DFT results

MACE-MPA-0 (machine-learned potential) gives PdIrSi2 (space group P21/m) a formation energy of -0.6 eV per atom. HSE03 predicts that Ge2 Sn1 V1 (space group P-4m2) (on the lattice of SnSiGe2) has a net magnetic moment of 0.3 μB per atom. r2SCAN+rVV10 gives Pt1 Ru3 (space group Pm-3m) (on the lattice of Fe3Pt) a density of states within about 0.2 eV of the Fermi level of 0.879 states/eV per atom and a mean Fermi velocity of 6.603 10⁵ m/s. DFT (PBEsol) predicts that SiSn (space group P63mc) (+2% uniaxial strain along [1-100], other dimensions held) (remark: without LO-TO splitting) has a highest zone-center phonon frequency of 334 cm⁻¹. DFT (PBE) gives Ge1 Hf2 O8 Zr1 (space group P-4m2) a formation energy of -2.9 eV per atom. r2SCAN+rVV10 gives Ir5 Mo7 Pt3 W1 (space group Pm) (-1% uniaxial strain along [001]) a calculated band gap of 0.0 eV. DFT (PBEsol) gives Pd4Se3S5 (space group R3) (+0.8% biaxial strain in the (0001) plane) a density of states within about 0.4 eV of the Fermi level of 0.579 states/eV per atom, an energy relative to the unstrained cell of 0.756 meV/atom and a mean in-plane stress, positive in tension of 1.034 GPa. PET-OMat-S (machine-learned potential) predicts that MgCdSSe (space group Pmm2) has a shear modulus (Hill average) of 16.62 GPa, a Young's modulus (Hill average) of 44.79 GPa, a Poisson's ratio (Hill average) of 0.347, a longitudinal speed of sound in a polycrystal of 4.270 km/s, a transverse speed of sound in a polycrystal of 2.066 km/s and an elastic Debye temperature of 232.2 K. RPBE gives CuBiF4 (space group Cmmm) (remark: doubtful: it relaxed to a cell whose proportions differ from the given one's by over 8%) a lowest optical phonon at the zone centre (negative if imaginary) of -79.42 cm⁻¹. PBE+D3(BJ) gives ordered MoS0.25Se1.75 (space group P3m1) (-1.2% biaxial strain in the (0001) plane) a volume of 19 Å³ per atom. PBE+D3 predicts that a sheet of Sn3S4Se2 (+1.5% uniaxial strain in its plane, at right angles to a shortest lattice vector, other dimensions held) has a mean electron effective mass of 0.36 electron masses. r2SCAN+D4 predicts that ordered InSe0.5S0.5 (space group P-6m2) has a lowest optical phonon at the zone centre (negative if imaginary) of 17.72 cm⁻¹. DFT (PBEsol) gives a sheet of PbO (+0.75% biaxial strain in its plane) an electron affinity of 2.1 eV. DFT (PBE) predicts that As3 Ga1 In2 (space group Imm2) (+2% biaxial strain in the (001) plane) has a lowest optical phonon at the zone centre (negative if imaginary) of 54.10 cm⁻¹. DFT (r2SCAN) gives Lu8 Te1 (space group P-62m) (-3% uniaxial strain along [11-20]) a lattice constant a of 8.936 Å, a lattice constant c of 3.713 Å, a density of 10.07 g/cm³, a mean distance to the nearest neighbour of 3.167 Å, a shortest distance from Te to its first shell of neighbours of 3.054 Å and a longest distance from Te to its first shell of neighbours of 3.713 Å. Experimentally, unstrained Lu8 Te1 (P-62m) has a = 9, c = 3.687 Å (diffraction). DFT (LDA) predicts that CoIn2TiO6 (space group P-6m2) has a formation energy of -2.1 eV per atom. DFT (r2SCAN) predicts that SrZn2Ge2 (space group I4/mmm) has a formation energy of -0.4 eV per atom. DFT (r2SCAN) gives ordered Ga0.5Al0.5N (space group P3m1) a hole mass (harmonic mean over directions) of 0.701 m_e. vdW-DF-cx gives Nb3 O9 Pb2 Sn1 (space group P-3m1) (+1% uniaxial strain along [11-20]) a density of states within about 0.4 eV of the Fermi level of 0.349 states/eV per atom. PET-MAD-S 1.6 (machine-learned potential) gives Cu4 Sc1 Y3 (space group Im-3m) (+3% biaxial strain in the (001) plane) a volume of 21 Å³ per atom. AM05 gives Ag (space group Fm-3m) a mean Fermi velocity of 13.94 10⁵ m/s. SevenNet-0+D3(BJ) (machine-learned potential) predicts that ordered Ga0.75Al0.25As (space group P3m1) (+2.4% uniaxial strain along [0001]) has a volume of 23 Å³ per atom. DFT (PBE) predicts that SrPbTi2O6 (space group Fm-3m) (remark: without LO-TO splitting) has a highest zone-center phonon frequency of 786 cm⁻¹. DFT (PBEsol) predicts that As1 Ga2 N1 (space group P3m1) has a volume of 17 Å³ per atom. DFT (r2SCAN) predicts that Co2 Ni1 (space group Cm) (+3% uniaxial strain along [001]) has a longest distance from Co to its first shell of neighbours of 2.527 Å and a mean transverse strain of -0.810 %. DFT (r2SCAN) gives Al1 O3 Y1 (space group R-3c) (at 4 GPa) a volume of 10 Å³ per atom. Measurements on Al1 O3 Y1 (P63/mmc) at ambient pressure find a volume of 12.34 Å³/atom (diffraction). SevenNet-0+D3(BJ) (machine-learned potential) predicts that kyanite (Al2SiO5) (space group P-1) (+3% uniaxial strain along [001]) has an energy relative to the unstrained cell of 6.775 meV/atom and a uniaxial stress, positive in tension of 7.809 GPa. PBE+D3(BJ) gives Al1 B7 N8 (space group Pmm2) a lattice constant a of 2.576 Å, a lattice constant b of 13.31 Å, a lattice constant c of 4.530 Å, a density of 2.296 g/cm³, a mean distance to the nearest neighbour of 1.477 Å and a shortest distance from B to its first shell of neighbours of 1.331 Å. DFT (PBE) predicts that N5 Nb3 Ti2 (space group R-3m) (-1% biaxial strain in the (11-20) plane) has a density of states within about 0.2 eV of the Fermi level of 0.444 states/eV per atom, an energy relative to the unstrained cell of 3.599 meV/atom and a mean in-plane stress, positive in tension of -5.639 GPa. PET-OMat-S (machine-learned potential) predicts that C1 N1 Nb1 W1 (space group Pmm2) (-3% biaxial strain in the (010) plane) (remark: without LO-TO splitting) has a highest zone-center phonon frequency of 706 cm⁻¹. PBE+D3(BJ) predicts that ordered VSe0.5Te1.5 (space group P3m1) has a density of 6.862 g/cm³, a mean distance to the nearest neighbour of 2.617 Å, a lattice constant a of 3.477 Å, a lattice constant c of 13.03 Å and a mean distance from the V site to its 6 nearest neighbours of 2.635 Å. DFT (LDA) gives Mo1 S4 Ta1 (space group P-6m2) (on the lattice of TaMoSe4) a density of states within about 0.2 eV of the Fermi level of 0.420 states/eV per atom.